DFT results

r²SCAN+rVV10 gives monoclinic HfPtS2Se2 (P2/m) (strained +2.25% in shear between [001] and [010]) an energy relative to the unstrained structure of 1.292 meV atom⁻¹ and a shearing stress (τ) of 0.828 GPa.

HSE06@PBE gives trigonal InGaAlN3 (P3m1) (+2.4% axial strain in the [11-20] direction) a calculated minimum vertical band gap of 1.812 eV.

SCAN predicts that a free-standing 2D crystal of ordered W0.5Mo0.5S2 (with the lattice vectors of WMoSe4) has a calculated minimum vertical band gap of 1.396 eV.

GGA-PBE predicts that tetragonal Ba2ZrRuO6 (P4/mmm) has a mean atomic volume of 14.3 Å^3/atom.

GGA-PBEsol predicts that a sheet of In3GaTe2Se2 (-1% uniaxial strain in its plane, at right angles to a shortest lattice vector) (remark: doubtful) has an ionization energy of 5.64 eV.

GGA-PBEsol predicts that Sr2BiNbO6 (Pmm2) has an electron effective mass of 1.79 m0.

GGA-PBEsol predicts that orthorhombic zinc metasilicate (ZnSiO3) (Imm2) (biaxial ε∥ = +2.4%, (100) plane) has a mean atomic volume of 9.1 Å^3/atom. Experiment gives unstrained ZnSiO3 (C2/c) a volume of 11.05 Å³/atom (diffraction).

PBE+D3(BJ) gives 1T-platinum diselenide a stiffness matrix element C33 of 64.63 GPa and a stiffness matrix element C44 of 46.34 GPa. As measured, PtSe2 (layered, P-3m1) has a C33 of 31.8 GPa (film, low-frequency Raman and coherent phonon spectroscopy).

SevenNet-l3i5 (machine-learned potential) gives Hf3ZrO8 (Pmm2) (+2% uniaxial strain along [010]) an energy relative to the unstrained structure of 2.726 meV atom⁻¹ and a tension-positive uniaxial stress of 3.830 GPa.

GGA-PBE gives monoclinic AlGaO3 (Cm) a mean atomic volume of 10.3 Å^3/atom.

GGA-PBEsol gives monoclinic ordered Si0.5Sn0.5 (C2/m) a polycrystalline transverse sound velocity of 2.881 km/s and a Debye characteristic temperature from elastic data of 318.6 K.

GGA-PBEsol predicts that monoclinic ZrPtP2Cl2 (Pm) (remark: doubtful: the gap is so narrow that the bands may be crossed or inverted) has a calculated minimum vertical band gap of 0.226 eV.